Task: estimate the r2SCAN result for ScCdLiF6 (space group #163).
Answer: volume per atom 12.6 Å3/atom

Task: estimate the r2SCAN result for UCa2Na3S6 (space group #12).
Answer: volume per atom 23.0 Å3/atom

Task: estimate the r²SCAN+rVV10 result for Cs5H3Br2 (space group #12).
Answer: volume per atom 37.7 Å3/atom

Task: estimate the r²SCAN+rVV10 result for C14H12BClN2O2 (space group #12).
Answer: volume per atom 10.0 Å3/atom

Q: What does r²SCAN+U give for WVO4 (space group #2)?
A: The volume per atom is 10.9 Å3/atom.

Task: estimate the r²SCAN+rVV10 result for SrYAuTeSe2 (space group Cmcm).
Answer: volume per atom 27.4 Å3/atom

In experiments on C5H15NO6P2 (P-1), the volume is 8.92 Å³/atom (293 K, diffraction).
Q: What does r²SCAN+rVV10 give for C5H15NO6P2 (space group P-1)?
A: The volume per atom is 8.4 Å3/atom.

Q: What does r2SCAN give for LaCoSb2 (space group P4/nmm)?
A: The volume per atom is 24.8 Å3/atom.

Q: What does r2SCAN give for AlPt2Sr (space group #62)?
A: The volume per atom is 21.2 Å3/atom.

Experimentally, Rh2NdGe2 (I4/mmm) has a volume of 17.87 Å³/atom (diffraction).
Task: estimate the r2SCAN result for Rh2NdGe2 (space group #139).
Answer: volume per atom 18.1 Å3/atom

Q: What does r²SCAN+rVV10 give for CrAg3Se4 (space group #215)?
A: The volume per atom is 28.8 Å3/atom.

Q: What does r2SCAN give for Ga2Rb2Sb2O7 (space group #164)?
A: The volume per atom is 19.1 Å3/atom.

Task: estimate the r²SCAN+rVV10 result for BaAs2Se4 (space group Cc).
Answer: volume per atom 28.6 Å3/atom

Task: estimate the r²SCAN+rVV10 result for DyO2H2Br (space group #11).
Answer: volume per atom 12.4 Å3/atom

Q: What does r²SCAN+rVV10 give for Pd2BaSb2 (space group #11)?
A: The volume per atom is 24.2 Å3/atom.

Task: estimate the r2SCAN result for RbTbSe2O8 (space group #147).
Answer: volume per atom 17.9 Å3/atom

Task: estimate the r2SCAN result for Ru7Zr4P6 (space group #229).
Answer: volume per atom 14.7 Å3/atom

Task: estimate the r2SCAN result for CsH2AsO3S (space group Cm).
Answer: volume per atom 18.0 Å3/atom

Task: estimate the r2SCAN result for TiCdGeO5 (space group #15).
Answer: volume per atom 11.9 Å3/atom

Q: What does r2SCAN give for YSc2Mg6 (space group P6/mmm)?
A: The volume per atom is 24.3 Å3/atom.

Task: estimate the r2SCAN result for IrHoF7 (space group #4).
Answer: volume per atom 14.0 Å3/atom

Q: What does r2SCAN give for Al2Ir2FeMnHf2 (space group #115)?
A: The volume per atom is 15.3 Å3/atom.

Task: estimate the r2SCAN result for V6YGe6 (space group #191).
Answer: volume per atom 15.3 Å3/atom

Q: What does r²SCAN+rVV10 give for InCl3 (space group #148)?
A: The volume per atom is 26.2 Å3/atom.